Crystal  Symmetry  Case  Method  Remark  Result  observed
WO2  Fm-3m  at 6 GPa  optB88-vdW  -  volume 9.9 Å³/atom  WO2 (P21/c) at ambient pressure: volume 11.09 Å³/atom (diffraction)
GaZnInO₄  R3m, no. 160  -  r2SCAN meta-GGA  -  electron effective mass 0.22 m_e  GaZnInO4 (amorphous): electron mass 0.34 m_e
NbTe₄ (niobium tetratelluride)  P4/mcc, no. 124  -  DFT-LDA  -  formation energy -0.30 eV/atom  -
Ga₄Sn₃Pb  I4̄2m, no. 121  -  LAK  doubtful  density of states within about 0.2 eV of the Fermi level 0.448 states/eV per atom  -
PbGe₇  Pmm2, no. 25  -  r2SCAN meta-GGA  -  volume 24.9 Å³/atom  -
Pb₃Zr₂SnO₉  Pm, no. 6  -  DFT (PBEsol)  -  density 8.282 g/cm³; mean distance to the nearest neighbour 2.100 Å; lattice constant a 4.167 Å; lattice constant b 4.116 Å; lattice constant c 12.47 Å; β of the conventional cell 91.10 °  -
TaSiC₂  R3m, no. 160  -  PET-MAD-S 1.6 (machine-learned potential)  -  lowest optical phonon at the zone centre (negative if imaginary) 179.7 cm⁻¹  -
Cd₂Zn₃Se₄Te  Imm2, no. 44  biaxially strained by +1.5% in the (001) plane  revPBE  -  energy relative to the unstrained cell 2.022 meV/atom; mean in-plane stress, positive in tension 0.726 GPa  -
CsKCl₂  R3̄m, no. 166  (0001)-plane biaxial strain: +1%, cell clamped out of plane  GW (G0W0 from PBE)  -  computed smallest direct gap 7.622 eV  -
V₉Zr  P6̄m2, no. 187  -  PET-MAD-S 1.6 (machine-learned potential)  -  volume 14.6 Å³/atom  -
WSe3  P4/mbm  -1.5% biaxial strain in the (001) plane  PBE+D3(BJ)  -  strain normal to the (001) plane 0.621 %  -
Li2CdPb  Fm-3m  -  DFT (PBEsol)  without LO-TO splitting  highest zone-center phonon 290 cm-1  -